Computed values

At the CHGNet 0.3.0 (machine-learned potential) level, Ti<sub>2</sub>SnSrO<sub>6</sub> in P4/mmm, No. 123 shows a V/N of 12.3 Å³ per atom.
At the PBEsol level, ordered ZnS<sub>0.75</sub>Te<sub>0.25</sub> in Cm, No. 8 (-1% biaxial strain in the (001) plane) shows an electron effective mass of 0.16 m₀.
At the r2SCAN level, SrGa2 in P6/mmm (+1.6% uniaxial strain along [1-100]) shows a calculated band-gap energy of 0.00 eV.
According to GLLB-SC, ordered W<sub>0.75</sub>Mo<sub>0.25</sub>Se<sub>1.5</sub>Te<sub>0.5</sub> in P3m1, No. 156 (+1.5% biaxial strain in the (0001) plane) has a calculated direct band gap of 1.178 eV.
At the SevenNet-l3i5 (machine-learned potential) level, MgTc4O8 in R-3m shows a lowest zone-centre optic mode frequency (negative when imaginary) of -291.5 cm^-1.
According to TPSS, ordered Zr<sub>0.5</sub>Ti<sub>0.5</sub>N in P-6m2, No. 187 has a V/N of 10.9 Å³ per atom.
According to PBE, Ti<sub>3</sub>Ge<sub>2</sub>Si in P6<sub>3</sub>/mmc, No. 194 has a DOS near E<sub>F</sub> (about ±0.4 eV) of 0.387 states/eV per atom.
When unstrained Al2O3 (R-3c) is measured, the band gap is 8.8 eV. At the HSE06@PBE level, Al<sub>2</sub>O<sub>3</sub> in R3m, No. 160 (+2.4% uniaxial strain along [0001]) shows a calculated band-gap energy of 5.93 eV.
According to WC, a sheet of WMoSe4 (+2% biaxial strain in its plane) has an EA of 3.98 eV.
When unstrained Si (Fd-3m) is measured, the volume is 20.02 Å³/atom (diffraction). According to r2SCAN+rVV10, open-framework Si (Si24) (+3% biaxial strain in the (100) plane) has a V/N of 22.7 Å³ per atom.
In experiments on unstrained NbNaO3 (Pbcm), the band gap is 3.78 eV (295 K, spectroscopic ellipsometry). According to WC, NbNaO<sub>3</sub> in R3m, No. 160 (-0.75% biaxial strain in the (0001) plane) has a calculated band-gap energy of 2.39 eV.
At the PET-OMAD-S (machine-learned potential) level, ordered Cd<sub>0.5</sub>Zn<sub>0.5</sub>Se in R3m, No. 160 shows a lowest zone-centre optic mode frequency (negative when imaginary) of 42.45 cm^-1.
According to LDA, InWN2 in P63/mmc (remark: doubtful: it includes the strain energy of another functional's geometry) has a formation energy from the elements of -0.32 eV per atom.
As measured, FeB (Pnma) has a band gap of 0 eV (a metal, no gap). According to PBEsol, B27 FeB (spins alternating (010) planes) has a calculated band-gap energy of 0.00 eV.
According to HSE06@PBE, ordered InSe<sub>0.5</sub>S<sub>0.5</sub> in Pm, No. 6 (-3% uniaxial strain along [100]) has a calculated band-gap energy of 1.35 eV.
According to LDA, LiCo2S4 in Fd-3m (remark: doubtful) has a DOS near E<sub>F</sub> (about ±0.4 eV) of 0.542 states/eV per atom.
At the PBE level, AuHf in Pm-3m, No. 221 shows a DOS near E<sub>F</sub> (about ±0.2 eV) of 1.241 states/eV per atom, a Fermi velocity averaged over the Fermi surface of 3.843 10⁵ m/s, a single-crystal elastic constant C11 of 138.8 GPa, a single-crystal elastic constant C12 of 150.9 GPa and a single-crystal elastic constant C44 of 32.93 GPa.
According to PET-OMat-S (machine-learned potential), HgInNaGd in P4/nmm, No. 129 has a V/N of 26.3 Å³ per atom.
According to PBE+U, Mn<sub>4</sub>PrCaO<sub>7</sub> in C2, No. 5 has a unit cell dimension a of 9.042 Å, a lattice parameter b of 9.185 Å, a unit-cell parameter c of 6.378 Å and a β angle of the conventional unit cell of 134.5 degrees.
At the GFN1-xTB (tight binding) level, Ga<sub>3</sub>In<sub>3</sub>As<sub>5</sub>Sb in Cm, No. 8 (+2.25% uniaxial strain along [010], other dimensions held) shows a ΔE vs. the undeformed cell of 3.414 meV/atom and a stress along the uniaxial loading direction (positive for tension) of 1.835 GPa.
At the r2SCAN level, Si5C3Ge2 in I-4m2 (remark: doubtful: it includes the strain energy of another functional's geometry) shows a formation energy from the elements of 0.21 eV per atom.
At the PBEsol level, ordered Sn<sub>0.5</sub>GeSi<sub>1.5</sub>N<sub>4</sub> in C2/m, No. 12 (remark: doubtful) shows a low-frequency dielectric constant of 15.9.
At the optB88-vdW level, Ti2CS2 in I4/mmm (-1% biaxial strain in the (001) plane) shows a V/N of 17.6 Å³ per atom.
In the lab, InRhEu (Pnma) shows a saturation moment per atom of 2.233 μB (4 K, magnetisation at 5.5 T). At the PBE+U level, InRhEu in Pnma, No. 62 shows a magnetization M of 2.35 μB/atom.
At the r2SCAN level, ZnLa in Pm-3m, No. 221 shows a DOS near E<sub>F</sub> (about ±0.2 eV) of 0.985 states/eV per atom and a Fermi velocity averaged over the Fermi surface of 4.037 10⁵ m/s.
In experiments on Be (P63/mmc) at ambient pressure, the volume is 8.11 Å³/atom (diffraction). According to PET-OMAD-S (machine-learned potential), Be in P63/mmc (at 4 GPa) has a V/N of 7.6 Å³ per atom.
At the PBEsol level, PbEuS<sub>2</sub> in R-3m, No. 166 shows a ρ<sub>calc</sub> of 7.009 g/cm³, a mean nearest-neighbour distance of 2.902 Å, a unit cell dimension a of 4.132 Å, a unit-cell parameter c of 20.35 Å and an average of the 6 shortest interatomic distances from the Eu site of 2.875 Å.
At the PBE level, Pd<sub>5</sub>B in I4/mmm, No. 139 (+2.4% uniaxial strain along [110]) shows an average transverse strain of -0.724 %.
At the vdW-DF-C09 level, Mg6CdZnO8 in P2/m shows a V/N of 10.0 Å³ per atom.
According to HSE06@PBE, SnPbF<sub>2</sub>I<sub>2</sub> in P4mm, No. 99 has a calculated direct band gap of 2.538 eV.
According to MACE-MPA-0 (machine-learned potential), ZnMgSiO<sub>4</sub> in Imma, No. 74 has a V/N of 10.2 Å³ per atom.
According to PW91, TaRbCs<sub>2</sub>O<sub>8</sub> in I-42m, No. 121 (remark: doubtful) has a reciprocal of the direction-averaged inverse hole effective mass of 5.545 m₀.